formula	space group	case	method	V/N [Å³/atom]	observed
ordered Al$_{0.4}$In$_{0.6}$P$_{0.8}$Sb$_{0.2}$	R3m, #160	-	HSE06	25	-
Ga$_2$AgCuBr$_8$	C2, #5	pressure: 3 GPa	LDA	25	-
NbHf$_3$N$_4$	Pmmm, #47	-	PBEsol	11	-
BClBrI	P2$_1$/m, #11	pressure: 1 GPa	rVV10	29	-
BaCaNi2Si2	P4mm	-	r²SCAN	23	-
RbGdO$_2$	R$\bar{3}$m, #166	-	r²SCAN	20	volume 17.79 Å³/atom (diffraction)
InAl$_3$AsBi$_3$	Amm2, #38	-	PBEsol	31	-
Ba4Ge3O10	I4/mmm	-1.5% uniaxial strain along [110]	r²SCAN	13	-